Computed values

## GaAlO3 (Pm-3m)
SevenNet-l3i5 (machine-learned potential) results
longitudinal speed of sound in a polycrystal: 7.101 km/s
transverse speed of sound in a polycrystal: 3.054 km/s
elastic Debye temperature: 479.5 K

## Rb2N2O3Se2S (Pm), under biaxial strain of +1.6% in the (001) plane, other dimensions fixed
PBEsol results
remark: doubtful
hole mass (harmonic mean over directions): 3.237 m_e

## VSnSe4, ultrathin sheet, uniaxial Δa/a0 = -1%, with a the shortest lattice vector
PBE results
density of states within about 0.2 eV of the Fermi level: 0.466 states/eV per atom

## Ga2PAs (Pmn21), under biaxial strain of +2% in the (001) plane, other dimensions fixed
mBJ results
calculated band gap: 1.84 eV
experiment: unstrained Ga2PAs (alloy, F-43m): band gap = 2.0 eV (300 K)

## trechmannite (AgAsS2)
PBEsol results
volume: 20.5 Å³ per atom
experiment: volume = 21.44 Å³/atom (diffraction)

## 2H-lead iodide (P-3m1)
r²SCAN+rVV10 results
remark: without LO-TO splitting
highest zone-center phonon: 114 cm⁻¹
experiment: PbI2 (layered hexagonal, P-3m1): highest zone-centre phonon = 94.1 cm⁻¹ (film, 300 K, Raman)

## WReS2Te2 (P-6m2), at 1 GPa
LDA results
density of states within about 0.2 eV of the Fermi level: 0.343 states/eV per atom

## trigonal Te (P3121)
PBEsol results
lowest optical phonon at the zone centre (negative if imaginary): 80.83 cm⁻¹

## SiCO4 (C2221)
LDA results
hole mass (harmonic mean over directions): 1.968 m_e

## W2GeSiO8 (Imm2)
SevenNet-l3i5 (machine-learned potential) results
remark: without LO-TO splitting
highest zone-center phonon: 782 cm⁻¹

## L12 PdCu3 (Pm-3m), under biaxial strain of +2% in the (001) plane, other dimensions fixed
MEAM (force field) results
energy relative to the unstrained cell: 9.440 meV/atom
mean in-plane stress, positive in tension: 5.963 GPa

## CdZnSSe (Cm), biaxial ε∥ = +1.5%, (010) plane
PET-MAD-S 1.6+D3(BJ) (machine-learned potential) results
energy relative to the unstrained cell: 3.131 meV/atom
mean in-plane stress, positive in tension: 1.476 GPa

## Se5S (P1), +2% uniaxial strain along [001]
LDA results
energy relative to the unstrained cell: 1.806 meV/atom
uniaxial stress, positive in tension: 1.335 GPa

## TiZrSi4 (Amm2)
PBE results
density of states within about 0.2 eV of the Fermi level: 0.225 states/eV per atom

## BaSrRu2O6 (Amm2)
PBE results
volume: 12.9 Å³ per atom

## Na5LiSe6 (P-62m), +1.6% [001] uniaxial strain, lateral dimensions fixed
LDA results
density of states within about 0.4 eV of the Fermi level: 0.309 states/eV per atom